Computed values

Formula	Space group	System	Theory	Remark	Result	measured
CuZr	Cm	-	GGA-PBEsol	-	E_f -0.1 eV per atom	-
GeSi3O8	C2/m	-	PBE0	-	theoretical smallest direct gap 6.920 eV	-
HFeSe₂	Pnnm	+1% (001) biaxial strain	GGA-PBE	-	unit-cell edge length a 5.332 angstrom; b 5.966 angstrom; cell parameter along the c axis 3.648 angstrom; mass per unit volume 6.147 g/cm³; ⟨dNN⟩ 1.893 angstrom; shortest bond length from Fe to its first coordination sphere 2.410 angstrom	-
AlYO₃	P3m1	+1% (0001) biaxial strain	GGA-PBEsol	-	lattice strain Δd/d0 of the (0001) planes -1.660 %	-
InTe	P63/mmc	-	HSE06@PBE	-	theoretical smallest direct gap 0.842 eV	InTe (P63/mmc): band gap = 1.8 eV (film, 2 layers, scanning tunnelling spectroscopy)
Sn4TiS2Se8	P3m1	-	r²SCAN	-	hole conductivity effective mass (directional harmonic mean) 0.921 m_0	-
Mg₃Y₂As₄	P-43m	-	RPBE	-	hole conductivity effective mass (directional harmonic mean) 0.516 m_0	-
V4GaO8	F-43m	-	GGA-PBEsol	-	E_f -2.3 eV per atom	-
4H diamond (C)	P63/mmc	-	MACE-MPA-0 (machine-learned potential)	-	V/N 6 Å³ per atom	C (Fd-3m): volume = 5.67 Å³/atom (313 K, diffraction)
Cu₄InGa₃O₈	P-3m1	-2% (10-10) biaxial strain	GGA-PBEsol	-	theoretical energy gap 0.7 eV	-
SnS2	-	sheet	LDA	-	hole conductivity effective mass (directional harmonic mean) 0.429 m_0	-
inverse Heusler Mn2CoAl	F-43m	-	MACE-MPA-0 (machine-learned potential)	-	V/N 12 Å³ per atom	-
ordered Zr₀.₁₂₅Ti₀.₈₇₅N	P2/m	ε_[001] = +1.2%, uniaxial	MACE-MPA-0 (machine-learned potential)	-	V/N 10 Å³ per atom	-
Ag₂CuSn	P2₁/m	-	GGA-PBEsol	-	shortest bond length from Cu to its first coordination sphere 2.699 angstrom; longest center-to-vertex distance in the Cu coordination polyhedron 3.025 angstrom	-
MoWS4	-	sheet, +3% uniaxial strain in its plane, at right angles to a shortest lattice vector	HSEsol	-	theoretical smallest direct gap 2.123 eV	-
ReMoS2Te2	P3m1	-	rVV10	-	V/N 22 Å³ per atom	-
In₃Ga₂AsSb₄	R3m	-2.4% (0001) biaxial strain	GGA-PBEsol	-	V/N 30 Å³ per atom	-
PtNiSi	F-43m	P = 10 GPa	LDA	-	density of states within about 0.2 eV of the Fermi energy 0.544 states/eV per atom; avg. Fermi velocity vF 7.250 10⁵ m/s	-
hcp Nb	P63/mmc	-	PET-OMat-S (machine-learned potential)	without LO-TO splitting	ω_max(Γ) 237 cm⁻¹	-
rutile manganous fluoride	P4₂/mnm	-	GGA-PBEsol	doubtful	hole conductivity effective mass (directional harmonic mean) 3.289 m_0	-
Cr₂CN	R-3m	AFM stacking of FM (11-20) layers	LDA	-	V/N 8 Å³ per atom	-
Ni₆BGa₂	P-62m	at the lattice parameters of Ni₆BSi₂	r²SCAN	-	Fermi-level density of states 0.630 states/eV per atom	-
HgBiO₂	P6₃/mmc	P = 1.5 GPa	GGA-PBE	-	unit-cell edge length a 3.628 angstrom; cell parameter along the c axis 13.91 angstrom; mass per unit volume 9.252 g/cm³; ⟨dNN⟩ 2.308 angstrom; shortest bond length from O to its first coordination sphere 2.271 angstrom; longest center-to-vertex distance in the O coordination polyhedron 2.417 angstrom	-
In3GaAl2Sb6	Cm	-0.8% biaxial strain in the (100) plane	PET-OMAD-S+D3(BJ) (machine-learned potential)	-	V/N 30 Å³ per atom	-